First-principles data

GeSi7C7Sn (R3m, no. 160) was studied in PET-OMAD-S (machine-learned potential), where its C44 equals 67.76 GPa, its VRH Poisson's ratio equals 0.272 and its Vickers hardness HV from an empirical formula equals 13.72 GPa.

Within r²SCAN, CaMgTe2O8 (P-3m1, no. 164) is found to have a G_Hill of 18.90 GPa, a VRH Young's modulus of 52.26 GPa, a C11 of 137.2 GPa, a C12 of 82.44 GPa, a C13 of 41.09 GPa and a C33 of 92.72 GPa.

Zn6Se5Te (P31m, no. 157) was studied in r²SCAN, where its cell parameter a equals 7.013 Å and its unit-cell parameter c equals 6.660 Å.

The neutral N(C) defect in Nb3CN2 (Cmc21, no. 36) (calculated in a cell of 24 atoms) was studied in optB88-vdW, where its density of states within about 0.4 eV of the Fermi energy equals 0.328 states/eV per atom.

The (010) surface of SrMgSn (Pnma) (9.7 Å film) was studied in PBEsol, where its workfunction equals 3.2 eV.

Within r²SCAN, the neutral Ir(La) defect in LaIrCoP2 (I-4m2, no. 119) (calculated in a cell of 25 atoms) is found to have a density of states within about 0.4 eV of the Fermi energy of 0.540 states/eV per atom.

Within PBEsol, a sheet of ordered BiOBr0.5I0.5 (remark: doubtful) is found to have an E_vac − E_VBM of 6.4 eV.

Within SevenNet-0 (machine-learned potential), Pb4SeTeS2 (Cmmm) is found to have a V/N of 30 A^3/atom.

Within HSE06, an ordered Ga0.6Al0.4P0.4Sb0.6(010) slab (Cm, no. 8) (t_film = 4.1 Å) is found to have an E_vac − E_VBM of 5.6 eV.

Within MACE-MPA-0 (machine-learned potential), Nb4W2SiGe3 (Amm2) is found to have a formation enthalpy of -0.3 eV atom⁻¹.

Within PBEsol, the Cd(In) defect (next to 1 In and 11 Pd) in Pd13In3 (Amm2, no. 38) (1 out of 6) is found to have a substitution energy of 0.7 eV.

In experiments on Ca3N2 (Ia-3), the formation enthalpy is -439 kJ/mol (by oxide melt drop solution calorimetry). calcium nitride (Ca3N2) (C2/m, no. 12) was studied in r²SCAN, where its formation enthalpy equals -0.9 eV atom⁻¹.

Sb substituting for Se in a sheet of NbWS3Se (1 in 6) was studied in PBEsol, where its density of states within about 0.4 eV of the Fermi energy equals 0.464 states/eV per atom.

Within PET-MAD-S 1.6 (machine-learned potential), the (110) surface of YScAuAg (F-43m) (7.4 Å film) is found to have an E_surf of 1.1 J/m2.

Within HSE06, the (100) surface of InAl4N5 (I-4) (14.2 Å film) is found to have an electron affinity (EA) of 4.5 eV.

Within PBEsol, the neutral V(Mg) defect (site 1 of 2) in Mg3Pd12Al (P4/mmm, no. 123) (32-atom supercell, referenced to the pure elements) is found to have a defect formation enthalpy ΔHf of 3.3 eV.

Measurements on GeO2 (P3121) find a formation enthalpy of -1.904 eV/atom (quartz type). alpha-quartz GeO2 (P3121) was studied in HSE06, where its formation enthalpy equals -1.7 eV atom⁻¹.

Within WC, As substituting for Te (site 2 of 3) in Ba4SrTe5 (R-3m) (1 in 20) is found to have a calculated widest band gap in the vicinity of the Fermi level of 1.766 eV and a calculated HOMO-LUMO gap of 0.000 eV.

Y4AsTe3 (I4/mmm, no. 139) was studied in r²SCAN, where its V/N equals 28 A^3/atom.

Within PBEsol, the Ta(W) defect (next to 4 Mo and 4 W) in NbW2Mo (F-43m, no. 216) (1 out of 16) (remark: doubtful) is found to have a density of states within about 0.4 eV of the Fermi energy of 0.494 states/eV per atom.

a Mg3Zn2Sn(110) slab (P4/mmm, no. 123) (t_film = 11.7 Å) was studied in HSE06, where its calculated bandgap equals 0.0 eV.

a VNi2Ga(110) slab (P4/mmm, no. 123) (t_film = 7.4 Å) was studied in PBEsol, where its workfunction equals 4.6 eV.

Within PBEsol, the neutral V(In) defect (next to 4 As) in ordered In0.6Ga0.4As0.6Sb0.4 (I-4m2, no. 119) (calculated in a cell of 30 atoms) is found to have a calculated HOMO-LUMO gap of 0.000 eV.

Within HISS, Nb3Ru4Al (P4/mmm, no. 123) is found to have a calculated bandgap of 0.0 eV.